Calculated properties

PBEsol gives HfZrAg2 [Cmm2] an average volume per atom of 19.1 Å³ per atom. MACE-MPA-0 (machine-learned potential) gives Hf5WCu2 [Fmmm] an average volume per atom of 18.8 Å³ per atom. EAM (force field) gives Mo2W2PdPt7 [Pmm2] an average volume per atom of 15.8 Å³ per atom. PET-OMAD-S (machine-learned potential) gives Sc4C2SSe [Amm2] an average volume per atom of 15.4 Å³ per atom. r²SCAN predicts that AgSbS [Pnma] has an average volume per atom of 27.2 Å³ per atom. PBEsol predicts that ZrMoWO8 [Cm] (remark: doubtful) has an average volume per atom of 16.6 Å³ per atom. Measurements on AgNCO (P21/m) find a volume of 14.89 Å³/atom (diffraction). SevenNet-l3i5+D3(BJ) (machine-learned potential) predicts that AgNCO [P2_1/m] has an average volume per atom of 14.4 Å³ per atom. r²SCAN+rVV10 gives Mo2V3Co [R-3m] an average volume per atom of 13.4 Å³ per atom. PET-OMAD-S (machine-learned potential) gives La4YAu5 [P4/mmm] an average volume per atom of 25.1 Å³ per atom. r²SCAN+rVV10 gives ScCo4Sn2Ge4 [I-42m] an average volume per atom of 15.7 Å³ per atom. r²SCAN gives ordered Hf2.5Ti0.5MoC2N2 [C2] an average volume per atom of 11.3 Å³ per atom. PBEsol predicts that SrReO3 [C2/m] has an average volume per atom of 15.1 Å³ per atom. HSE06+D3(BJ) gives As2SO [P-1] an average volume per atom of 19.6 Å³ per atom. PBEsol gives Ba5Ca [P-62m] an average volume per atom of 54.4 Å³ per atom. PBEsol predicts that TiNbMo4 [Cmmm] has an average volume per atom of 15.6 Å³ per atom. LDA gives tin(IV) sulfide (SnS2) [P4_2/nmc] an average volume per atom of 24.1 Å³ per atom. PBEsol predicts that InGaAlP3 [Cmc21] has an average volume per atom of 21.8 Å³ per atom. r²SCAN predicts that CaMgNi2In4 [Amm2] has an average volume per atom of 20.2 Å³ per atom. PBEsol gives Sr5Zn2 [C2/c] an average volume per atom of 39.5 Å³ per atom. r²SCAN+rVV10 gives Hf6HgBiPb [P-6] an average volume per atom of 22.2 Å³ per atom. r²SCAN predicts that AgSbH6 [Fm-3m] has an average volume per atom of 12.8 Å³ per atom. PBEsol gives La4Ce2CoSn2 [Amm2] an average volume per atom of 27.8 Å³ per atom. r²SCAN predicts that MnSn4Te2Se3 [Cm] has an average volume per atom of 28.3 Å³ per atom. PET-MAD-S 1.6+D3(BJ) (machine-learned potential) predicts that SrHN [I4mm] has an average volume per atom of 14.1 Å³ per atom. rVV10 predicts that TiSn3S2Se6 [Cm] has an average volume per atom of 25.3 Å³ per atom. Measurements on Sr2ZnWO6 (Fm-3m) find a volume of 12.59 Å³/atom (diffraction). HSE06 gives strontium zinc tungstate (Sr2ZnWO6) [I4/m] an average volume per atom of 12.5 Å³ per atom. PBEsol predicts that NaBa2O6I [Fm-3m] has an average volume per atom of 14.5 Å³ per atom. EAM (force field) gives MoCu5 [R32] an average volume per atom of 12.8 Å³ per atom. EAM (force field) predicts that NiCu2Al [R3m] (remark: doubtful: it relaxed to a cell whose proportions differ from the given one's by over 8%) has an average volume per atom of 12.8 Å³ per atom. LDA predicts that SrMgCl4 [Cmmm] has an average volume per atom of 25.9 Å³ per atom. TM predicts that Sn2PbP2Se6 [P-3] (remark: doubtful: the cell isn't fully relaxed) has an average volume per atom of 27.3 Å³ per atom. r²SCAN predicts that Ba3ReO6 [I4/m] has an average volume per atom of 16.7 Å³ per atom.